Calculated properties

HfGeO4 in C2/c, neutral O interstitial, 24-atom cell by HSE06@PBE => calculated largest gap near E_F 6.186 eV, calculated electronic gap between occupied and empty levels 6.186 eV
Cs2HfF4Cl2 in C2/m by HSEsol => calculated largest gap near E_F 7.197 eV, calculated electronic gap between occupied and empty levels 7.197 eV
Mg2BeCdS4 in R3m, rhombohedral, neutral V_Be center (site 1 of 2), 64-atom cell by hybrid DFT (HSE06) => calculated largest gap near E_F 1.805 eV, calculated electronic gap between occupied and empty levels 1.026 eV, total magnetization of the cell 2 μ_B, highest spin magnetic moment among all atomic sites 0.426 μ_B
Cu2ZnSiS4 in Pmn2_1, orthorhombic, Cd_Zn center, 1 in 4 by hybrid DFT (HSE06) => calculated largest gap near E_F 2.561 eV, calculated electronic gap between occupied and empty levels 2.561 eV; vs experimental value: undoped Cu2ZnSiS4 (orthorhombic, wurtzite-derived, Pmn21): band gap 3.25 eV
MgHgZn4S6 in P3m1, trigonal, neutral Hg_Zn center (site 1 of 4), 36-atom cell by DD-PBE0 => calculated largest gap near E_F 2.061 eV, calculated electronic gap between occupied and empty levels 2.061 eV
KB3S5 in P1, triclinic, Te_S center (site 2 of 5), 1 in 20 by DFT (PBEsol) => calculated largest gap near E_F 1.955 eV, calculated electronic gap between occupied and empty levels 1.955 eV
SbTe in P-3m1, trigonal, Bi_Sb center (site 1 of 3), 1 in 24 by B1WC (remark: doubtful) => calculated largest gap near E_F 0.293 eV, calculated electronic gap between occupied and empty levels 0.293 eV
beta-UCdO4, neutral V_O center (3-fold site), 24-atom cell by hybrid DFT (HSE06) (remark: doubtful) => calculated largest gap near E_F 1.418 eV
BaNiO3 in P6_3mc, hexagonal, vanadium substituting for Ni, 1 in 6 by DD-r²SCANH => calculated largest gap near E_F 1.687 eV, calculated electronic gap between occupied and empty levels 0.000 eV, total magnetization of the cell 1 μ_B, highest spin magnetic moment among all atomic sites 1.115 μ_B
Ga3B4P7 in I-4m2 by hybrid DFT (HSE06) => calculated largest gap near E_F 1.134 eV, calculated electronic gap between occupied and empty levels 1.134 eV
rutile TiO2, Ir_Ti center, 1 in 8 by hybrid DFT (HSE06) (remark: doubtful) => calculated largest gap near E_F 1.277 eV; vs experimental value: undoped TiO2 (rutile, P42/mnm): band gap 3.0 eV (direct)
2H-ScCuO2 in P6_3/mmc, hexagonal by DFT (LDA) => calculated largest gap near E_F 2.301 eV, calculated electronic gap between occupied and empty levels 2.301 eV; vs experimental value: ScCuO2 (3-layer polytype, R-3m): optical gap 3.88 eV (powder, UV-vis absorption spectra)